First-principles data

CuAlSe2 [P42/m], +0.75% biaxial strain in the (001) plane | PBEsol | volume: 25.1 Å³/atom; vs measured: unstrained CuAlSe2 (I-42d): volume = 21.54 Å³/atom (diffraction)
InBPSb [R3m] | SevenNet-0 (machine-learned potential) (remark: doubtful: it relaxed to a cell whose proportions differ from the given one's by over 8%) | volume: 21.6 Å³/atom